We ran PBEsol on HSE06 bands with spin–orbit coupling on rhombohedral InScZnO4 (R3m, No. 160) and found that its electron mobility at 300 K (mean over directions) is 216.1 cm²/(V s), its electron mobility at 300 K (in the basal plane) is 228.1 cm²/(V s) and its electron mobility at 300 K (along c) is 192.1 cm²/(V s). We ran PBEsol on HSE06 bands with spin–orbit coupling on tetragonal ordered MgSe0.5Te0.5 (P4/mmm, No. 123) and found that its electron mobility at 300 K (mean over directions) is 110.0 cm²/(V s), its electron mobility at 300 K (in the basal plane) is 107.9 cm²/(V s) and its electron mobility at 300 K (along c) is 114.1 cm²/(V s). We ran PBEsol on HSE06 bands with spin–orbit coupling on tetragonal ordered In0.5Ga0.5N (P-4m2, No. 115) (at 5 GPa) and found that its electron mobility at 300 K (mean over directions) is 2845 cm²/(V s), its electron mobility at 300 K (in the basal plane) is 2944 cm²/(V s), its electron mobility at 300 K (along c) is 2648 cm²/(V s), its hole mobility at 300 K (mean over directions) is 132.7 cm²/(V s), its hole mobility at 300 K (in the basal plane) is 140.9 cm²/(V s) and its hole mobility at 300 K (along c) is 116.3 cm²/(V s). When trigonal InGaAlAs3 (P3m1, No. 156) is calculated with PBEsol on HSE06 bands with spin–orbit coupling, the electron mobility at 300 K (mean over directions) is 5192 cm²/(V s), the electron mobility at 300 K (in the basal plane) is 5571 cm²/(V s), the electron mobility at 300 K (along c) is 4433 cm²/(V s), the electron mobility at 300 K (along the stress) is 4433 cm²/(V s), the electron mobility at 300 K (across the stress, on average) is 5571 cm²/(V s) and the hole mobility at 300 K (mean over directions) is 361.4 cm²/(V s). We ran PBEsol on HSE06 bands with spin–orbit coupling on rhombohedral ordered Cd0.5Zn0.5Te (R3m, No. 160) and found that its electron mobility at 300 K (mean over directions) is 1113 cm²/(V s), its electron mobility at 300 K (in the basal plane) is 1122 cm²/(V s), its electron mobility at 300 K (along c) is 1095 cm²/(V s), its hole mobility at 300 K (mean over directions) is 141.8 cm²/(V s), its hole mobility at 300 K (in the basal plane) is 179.1 cm²/(V s) and its hole mobility at 300 K (along c) is 67.01 cm²/(V s). When AgGeP (R3m) is calculated with PBEsol on HSE06 bands with spin–orbit coupling (remark: doubtful), the electron mobility at 300 K (mean over directions) is 1558 cm²/(V s), the electron mobility at 300 K (in the basal plane) is 1559 cm²/(V s) and the electron mobility at 300 K (along c) is 1555 cm²/(V s). When monoclinic InAlB2N4 (Pm, No. 6) (uniaxial [001] strain of -0.75%) is calculated with PBEsol on HSE06 bands with spin–orbit coupling, the electron mobility at 300 K (mean over directions) is 134.6 cm²/(V s), the electron mobility at 300 K (along the stress) is 171.1 cm²/(V s) and the electron mobility at 300 K (across the stress, on average) is 116.3 cm²/(V s). When orthorhombic Al4P2AsSb (Amm2, No. 38) is calculated with PBEsol on HSE06 bands with spin–orbit coupling, the electron mobility at 300 K (mean over directions) is 697.6 cm²/(V s), the electron mobility at 300 K (in the strained plane, on average) is 563.0 cm²/(V s), the electron mobility at 300 K (normal to the strained plane) is 966.8 cm²/(V s), the hole mobility at 300 K (mean over directions) is 330.8 cm²/(V s), the hole mobility at 300 K (in the strained plane, on average) is 399.5 cm²/(V s) and the hole mobility at 300 K (normal to the strained plane) is 193.3 cm²/(V s). We ran PBEsol on HSE06 bands with spin–orbit coupling on trigonal ordered Sc0.25Al0.75N (P3m1, No. 156) (-3% equibiaxial strain in (0001)) and found that its electron mobility at 300 K (mean over directions) is 30.32 cm²/(V s), its electron mobility at 300 K (in the strained plane, on average) is 45.31 cm²/(V s), its electron mobility at 300 K (normal to the strained plane) is 0.343 cm²/(V s), its hole mobility at 300 K (mean over directions) is 61.01 cm²/(V s), its hole mobility at 300 K (in the strained plane, on average) is 52.33 cm²/(V s) and its hole mobility at 300 K (normal to the strained plane) is 78.38 cm²/(V s). When B3 BeSe (+2.4% equibiaxial strain in (111)) is calculated with PBEsol on HSE06 bands with spin–orbit coupling, the electron mobility at 300 K (mean over directions) is 355.1 cm²/(V s), the electron mobility at 300 K (in the strained plane, on average) is 361.5 cm²/(V s), the electron mobility at 300 K (normal to the strained plane) is 342.1 cm²/(V s), the hole mobility at 300 K (mean over directions) is 261.3 cm²/(V s), the hole mobility at 300 K (in the strained plane, on average) is 151.6 cm²/(V s) and the hole mobility at 300 K (normal to the strained plane) is 480.7 cm²/(V s). When rhombohedral SrIn2P2 (R-3m, No. 166) is calculated with PBEsol on HSE06 bands with spin–orbit coupling, the electron mobility at 300 K (mean over directions) is 1646 cm²/(V s), the electron mobility at 300 K (in the basal plane) is 1568 cm²/(V s), the electron mobility at 300 K (along c) is 1802 cm²/(V s), the hole mobility at 300 K (mean over directions) is 472.6 cm²/(V s) and the hole mobility at 300 K (along c) is 984.3 cm²/(V s). When rhombohedral WTe2 (R3m, No. 160) (+3% equibiaxial strain in (0001)) is calculated with PBEsol on HSE06 bands with spin–orbit coupling (remark: doubtful), the electron mobility at 300 K (mean over directions) is 196.6 cm²/(V s), the electron mobility at 300 K (in the strained plane, on average) is 294.8 cm²/(V s), the electron mobility at 300 K (normal to the strained plane) is 0.138 cm²/(V s), the hole mobility at 300 K (mean over directions) is 148.4 cm²/(V s), the hole mobility at 300 K (in the strained plane, on average) is 198.6 cm²/(V s) and the hole mobility at 300 K (normal to the strained plane) is 48.00 cm²/(V s). When tetragonal Ba2PtSe (P4/mmm, No. 123) is calculated with PBEsol on HSE06 bands with spin–orbit coupling (remark: doubtful), the electron mobility at 300 K (mean over directions) is 46.04 cm²/(V s), the electron mobility at 300 K (in the basal plane) is 66.46 cm²/(V s), the electron mobility at 300 K (along c) is 5.204 cm²/(V s), the hole mobility at 300 K (mean over directions) is 61.38 cm²/(V s), the hole mobility at 300 K (in the basal plane) is 68.81 cm²/(V s) and the hole mobility at 300 K (along c) is 46.53 cm²/(V s). When tetragonal ScGa2AlN4 (P-4m2, No. 115) (-1% equibiaxial strain in (110)) is calculated with PBEsol on HSE06 bands with spin–orbit coupling, the electron mobility at 300 K (mean over directions) is 691.3 cm²/(V s), the electron mobility at 300 K (in the strained plane, on average) is 643.6 cm²/(V s), the electron mobility at 300 K (normal to the strained plane) is 786.8 cm²/(V s), the hole mobility at 300 K (mean over directions) is 86.48 cm²/(V s), the hole mobility at 300 K (in the strained plane, on average) is 90.33 cm²/(V s) and the hole mobility at 300 K (normal to the strained plane) is 78.78 cm²/(V s). When trigonal Ge2Si (P3m1, No. 156) (-0.75% equibiaxial strain in (0001)) is calculated with PBEsol on HSE06 bands with spin–orbit coupling (remark: doubtful), the electron mobility at 300 K (mean over directions) is 901.2 cm²/(V s), the electron mobility at 300 K (in the strained plane, on average) is 878.9 cm²/(V s), the electron mobility at 300 K (normal to the strained plane) is 945.8 cm²/(V s), the hole mobility at 300 K (mean over directions) is 3701 cm²/(V s), the hole mobility at 300 K (in the strained plane, on average) is 5012 cm²/(V s) and the hole mobility at 300 K (normal to the strained plane) is 1077 cm²/(V s). When CaMgTe2 (R-3m) (-3.6% biaxial strain in the (0001) plane) is calculated with PBEsol on HSE06 bands with spin–orbit coupling, the electron mobility at 300 K (mean over directions) is 96.54 cm²/(V s), the electron mobility at 300 K (in the strained plane, on average) is 76.86 cm²/(V s), the electron mobility at 300 K (normal to the strained plane) is 135.9 cm²/(V s), the hole mobility at 300 K (mean over directions) is 94.43 cm²/(V s), the hole mobility at 300 K (in the strained plane, on average) is 120.8 cm²/(V s) and the hole mobility at 300 K (normal to the strained plane) is 41.66 cm²/(V s). We ran PBEsol on HSE06 bands with spin–orbit coupling on tetragonal SnC (P4_2/mnm, No. 136) and found that its electron mobility at 300 K (mean over directions) is 5325 cm²/(V s), its electron mobility at 300 K (in the basal plane) is 5107 cm²/(V s) and its electron mobility at 300 K (along c) is 5760 cm²/(V s). When rhombohedral GeC (R-3m, No. 166) (+1.5% equibiaxial strain in (10-10)) is calculated with PBEsol on HSE06 bands with spin–orbit coupling (remark: doubtful), the electron mobility at 300 K (mean over directions) is 463.6 cm²/(V s), the electron mobility at 300 K (in the strained plane, on average) is 510.0 cm²/(V s), the hole mobility at 300 K (mean over directions) is 704.1 cm²/(V s), the hole mobility at 300 K (in the strained plane, on average) is 309.0 cm²/(V s) and the hole mobility at 300 K (normal to the strained plane) is 1494 cm²/(V s). We ran PBEsol on HSE06 bands with spin–orbit coupling on trigonal KGaAsH (P3m1, No. 156) and found that its electron mobility at 300 K (mean over directions) is 811.5 cm²/(V s), its electron mobility at 300 K (in the basal plane) is 1098 cm²/(V s), its electron mobility at 300 K (along c) is 239.5 cm²/(V s), its hole mobility at 300 K (mean over directions) is 98.23 cm²/(V s), its hole mobility at 300 K (in the basal plane) is 146.3 cm²/(V s) and its hole mobility at 300 K (along c) is 2.047 cm²/(V s). We ran PBEsol on HSE06 bands with spin–orbit coupling on trigonal Sr3SSe2 (P-3m1, No. 164) and found that its electron mobility at 300 K (mean over directions) is 50.18 cm²/(V s), its electron mobility at 300 K (in the basal plane) is 50.26 cm²/(V s) and its electron mobility at 300 K (along c) is 50.02 cm²/(V s). When rutile GeO2 (P4_2/mnm, No. 136) (+1% equibiaxial strain in (110)) is calculated with PBEsol on HSE06 bands with spin–orbit coupling, the electron mobility at 300 K (mean over directions) is 450.1 cm²/(V s), the electron mobility at 300 K (in the strained plane, on average) is 475.8 cm²/(V s) and the electron mobility at 300 K (normal to the strained plane) is 398.7 cm²/(V s). When cubic ordered Mg0.75Hg0.25O (P-43m, No. 215) is calculated with PBEsol on HSE06 bands with spin–orbit coupling, the electron mobility at 300 K (mean over directions) is 156.3 cm²/(V s). We ran PBEsol on HSE06 bands with spin–orbit coupling on wurtzite AlSb (+0.75% equibiaxial strain in (0001)) and found that its electron mobility at 300 K (mean over directions) is 1487 cm²/(V s), its electron mobility at 300 K (in the strained plane, on average) is 2066 cm²/(V s), its electron mobility at 300 K (normal to the strained plane) is 328.4 cm²/(V s), its hole mobility at 300 K (mean over directions) is 575.8 cm²/(V s), its hole mobility at 300 K (in the strained plane, on average) is 695.1 cm²/(V s) and its hole mobility at 300 K (normal to the strained plane) is 337.2 cm²/(V s). Experiment gives unstrained AlSb (cubic, F-43m) an electron mobility of 200 cm²/(V s) (300 K) and a hole mobility of 400 cm²/(V s). When monoclinic InSe (C2/m, No. 12) (strained +2.25% in shear between [010] and [100]) is calculated with PBEsol on HSE06 bands with spin–orbit coupling, the electron mobility at 300 K (mean over directions) is 184.3 cm²/(V s) and the hole mobility at 300 K (mean over directions) is 144.5 cm²/(V s). Measurements on unstrained InSe (phase not stated) find an electron mobility of 900 cm²/(V s) (298 K) and a hole mobility of 5 cm²/(V s). We ran PBEsol on HSE06 bands with spin–orbit coupling on trigonal Al2BP3 (P3m1, No. 156) (-1% equibiaxial strain in (0001)) and found that its electron mobility at 300 K (mean over directions) is 474.6 cm²/(V s), its electron mobility at 300 K (in the strained plane, on average) is 401.4 cm²/(V s), its electron mobility at 300 K (normal to the strained plane) is 620.9 cm²/(V s), its hole mobility at 300 K (mean over directions) is 192.8 cm²/(V s), its hole mobility at 300 K (in the strained plane, on average) is 259.5 cm²/(V s) and its hole mobility at 300 K (normal to the strained plane) is 59.26 cm²/(V s). When trigonal AlSbSiSe (P3m1, No. 156) is calculated with PBEsol on HSE06 bands with spin–orbit coupling, the electron mobility at 300 K (mean over directions) is 95.61 cm²/(V s), the electron mobility at 300 K (in the basal plane) is 83.45 cm²/(V s), the electron mobility at 300 K (along c) is 119.9 cm²/(V s), the hole mobility at 300 K (mean over directions) is 247.3 cm²/(V s), the hole mobility at 300 K (in the basal plane) is 148.6 cm²/(V s) and the hole mobility at 300 K (along c) is 444.8 cm²/(V s). When tetragonal YGaN2 (P-4m2, No. 115) is calculated with PBEsol on HSE06 bands with spin–orbit coupling (remark: doubtful), the electron mobility at 300 K (mean over directions) is 640.0 cm²/(V s), the electron mobility at 300 K (in the basal plane) is 635.1 cm²/(V s), the electron mobility at 300 K (along the stress) is 635.1 cm²/(V s) and the electron mobility at 300 K (across the stress, on average) is 642.5 cm²/(V s). We ran PBEsol on HSE06 bands with spin–orbit coupling on hexagonal ScSeH (P-6m2, No. 187) and found that its electron mobility at 300 K (mean over directions) is 96.17 cm²/(V s), its electron mobility at 300 K (in the basal plane) is 118.4 cm²/(V s), its electron mobility at 300 K (along c) is 51.77 cm²/(V s), its hole mobility at 300 K (mean over directions) is 1108 cm²/(V s), its hole mobility at 300 K (in the basal plane) is 1489 cm²/(V s) and its hole mobility at 300 K (along c) is 345.7 cm²/(V s). We ran PBEsol on HSE06 bands with spin–orbit coupling on cubic Ca2Ge (Fm-3m, No. 225) and found that its electron mobility at 300 K (mean over directions) is 127.1 cm²/(V s), its electron mobility at 300 K (in the strained plane, on average) is 127.1 cm²/(V s) and its electron mobility at 300 K (normal to the strained plane) is 127.1 cm²/(V s). When rhombohedral ZnAlAsSe (R3m, No. 160) (-0.5% equibiaxial strain in (0001)) is calculated with PBEsol on HSE06 bands with spin–orbit coupling, the electron mobility at 300 K (mean over directions) is 1051 cm²/(V s), the electron mobility at 300 K (in the strained plane, on average) is 987.2 cm²/(V s), the electron mobility at 300 K (normal to the strained plane) is 1179 cm²/(V s), the hole mobility at 300 K (mean over directions) is 150.6 cm²/(V s), the hole mobility at 300 K (in the strained plane, on average) is 198.9 cm²/(V s) and the hole mobility at 300 K (normal to the strained plane) is 54.02 cm²/(V s). We ran PBEsol on HSE06 bands with spin–orbit coupling on rhombohedral NaBiSe2 (R-3m, No. 166) and found that its electron mobility at 300 K (mean over directions) is 129.3 cm²/(V s), its electron mobility at 300 K (in the basal plane) is 165.0 cm²/(V s) and its electron mobility at 300 K (along c) is 58.08 cm²/(V s). We ran PBEsol on HSE06 bands with spin–orbit coupling on GaAlN2 (Pmc21) (-1% biaxial strain in the (001) plane) and found that its electron mobility at 300 K (mean over directions) is 964.9 cm²/(V s), its electron mobility at 300 K (in the strained plane, on average) is 1014 cm²/(V s), its electron mobility at 300 K (normal to the strained plane) is 866.4 cm²/(V s), its hole mobility at 300 K (mean over directions) is 42.27 cm²/(V s), its hole mobility at 300 K (in the strained plane, on average) is 51.27 cm²/(V s) and its hole mobility at 300 K (normal to the strained plane) is 24.27 cm²/(V s). When Al0.5Ga0.5N (alloy, P63mc) is measured, the electron mobility is 33.6 cm²/(V s) (film, doped, 1.4e+18 carriers per cm³, 295 K, Hall mobility, van der Pauw Hall effect). When Al0.5Ga0.5N (alloy, wurtzite, P63mc) is measured, the hole mobility is 2.7 cm²/(V s) (film, 2.2e+17 carriers per cm³, p-type, Mg-doped, on AlN/sapphire template).